Computed values

According to SevenNet-l3i5 (machine-learned potential), W₂Mo₉ [C2/m, no. 12] has a shear modulus (Hill average) of 45.17 GPa, a Young's modulus (Hill average) of 128.5 GPa, a Poisson's ratio (Hill average) of 0.423, a longitudinal speed of sound in a polycrystal of 5.383 km/s, a transverse speed of sound in a polycrystal of 1.970 km/s and an elastic Debye temperature of 264.5 K.
According to HSE, a Sn₃BiTe₄(10-10) slab [R-3m, no. 166] (6.6 Å film) has a density of states within about 0.2 eV of the Fermi level of 0.208 states/eV per atom.
According to GGA-PBEsol, La₂AlSi [P2₁/m, no. 11] (remark: without LO-TO splitting) has a highest zone-center phonon frequency of 344 cm⁻¹.
According to GGA-PBEsol, the neutral point defect V(Mg) (9-fold site) in Mg₈Pd₂Sn₃ [Cmmm, no. 65] (26-atom cell, from the pure elements) has a formation energy of 0.7 eV.
At the r2SCAN+SOC level, a Hf₂ZrCN₂(100) slab [Immm, no. 71] (9.7 Å film) shows a work function of 3.0 eV.
At the r²SCAN level, a 2D form of VSiTe [P4/nmm, no. 129] (3 layers) shows a work function of 4.6 eV.
At the GGA-PBEsol level, the neutral point defect V(Rb) in RbK₂Ag₃Sb₂ [R-3m, no. 166] (32-atom cell, from the pure elements) shows a formation energy of 2.1 eV.
At the GGA-PBEsol level, a NbRh(100) slab [Pmma, no. 51] (13.6 Å film) shows a surface energy of 2.5 J/m².
At the r2SCAN0 level, the point defect Si(Sn) in BeAg₂SnS₄ [I-42m, no. 121] (1 in 4) shows a calculated widest gap near the Fermi level of 2.752 eV and a calculated gap between filled and empty levels of 2.752 eV.
At the GGA-PBEsol level, the point defect Re(Mo) in TiWMo₂Co₁₂ [P-6m2, no. 187] (1 in 6) shows a density of states within about 0.4 eV of the Fermi level of 0.941 states/eV per atom.
According to PBEsol+DMFT, cubic Ti₂C has a largest lasting moment of a d shell in the paramagnet of 0.065 μB and a largest instantaneous moment of a d shell of 1.566 μB.
At the MS-B86bl level, a BaAgInP₂(001) slab [C2/m, no. 12] (9.1 Å film) shows an electron affinity of 2.1 eV.
At the GGA-PBEsol level, CaZnIn [P-62m, no. 189] shows a formation energy of -0.3 eV per atom.
According to HSE, In₄GaAs₅ [Cm, no. 8] has a calculated band gap of 0.5 eV. In experiments on In0.8Ga0.2As (alloy, zinc blende, F-43m), the band gap is 0.56 eV (film, 77 K, photoluminescence).
At the r2SCAN+D3(BJ) level, a KCO₂H(010) slab [Cmcm, no. 63] (10.2 Å film) shows an ionization potential of 6.5 eV.
At the GGA-PBEsol level, the neutral point defect V(Si) in Ba₃Ga₂Si₂ [Immm, no. 71] (35-atom cell, from the pure elements) shows a formation energy of 1.8 eV.
According to vdW-DF-cx, the neutral point defect V(Al) (site 5 of 8) in Al₈PAs₃Sb₄ [Pm, no. 6] (32-atom cell) has a calculated gap between filled and empty levels of 0.000 eV.
At the MACE-MPA-0 (machine-learned potential) level, Hf₂ZrIrAu₂Al₃ [Amm2, no. 38] shows a shear modulus (Hill average) of 57.37 GPa, a Young's modulus (Hill average) of 152.3 GPa, a Poisson's ratio (Hill average) of 0.328, a longitudinal speed of sound in a polycrystal of 4.438 km/s, a transverse speed of sound in a polycrystal of 2.248 km/s and an elastic Debye temperature of 285.6 K.
According to AM05, Ti2RhC [R-3m] has a calculated band gap of 0.0 eV.
At the HSE level, the (010) surface of Ag2SiSe3 [Cmc21] (10.8 Å film) shows a calculated smallest direct gap of 2.215 eV.
At the HSE level, a MoRuNi(010) slab [P2₁/m, no. 11] (4.2 Å film) (remark: doubtful: it includes the strain energy of another functional's geometry) shows a surface energy of 2.6 J/m².
According to HSE, Ru₄Ni₃ [C2/m, no. 12] (remark: doubtful: it includes the strain energy of another functional's geometry) has a formation energy of 0.2 eV per atom.
At the OFR2 level, the point defect Au(Ru) in modified-fluorite RuO₂ (1 in 16) shows a density of states within about 0.4 eV of the Fermi level of 0.506 states/eV per atom.
According to r²SCAN, the neutral point defect Pt(Ir) (next to 10 Ir and 2 Pt) in Ir₇Pt [Fm-3m, no. 225] (32-atom cell) has a density of states within about 0.4 eV of the Fermi level of 1.045 states/eV per atom.
According to HSEsol+SOC, a HfTiSi(101) slab [P4/nmm, no. 129] (9.9 Å film) has a calculated band gap of 0.0 eV.
At the GGA-PBEsol level, PtPd₈ [I4/mmm, no. 139] shows a density of states within about 0.2 eV of the Fermi level of 2.103 states/eV per atom.
At the r2SCAN+D3(BJ) level, the neutral point defect Mg(Al) in Mg₂Al₂Se₃Te₂ [P-3m1, no. 164] (63-atom cell, from the pure elements) shows a formation energy of 0.5 eV.
At the r²SCAN level, Sc substituting for Y in Y3Rh2NiIn3 [P31m] (1 in 9) shows a substitution energy of 0.3 eV.
At the r²SCAN level, the point defect Si(Al) (next to 2 Al) in Y₃CuAl₃ [P-1, no. 2] (1 in 12) shows a substitution energy of -1.1 eV.
According to HISS, the (010) surface of Pb4SnSe2Te3 [C2/m] (6.7 Å film) (remark: doubtful: it includes the strain energy of another functional's geometry) has a surface energy of 0.5 J/m².
According to rVV10, a 2D form of Zr₂TiSe₃Te₃ [Cm, no. 8] (2 layers) has a density of states within about 0.2 eV of the Fermi level of 0.278 states/eV per atom.
According to PET-OMat-S (machine-learned potential), Mo₂As₃P [P1, no. 1] has a formation energy of -0.3 eV per atom.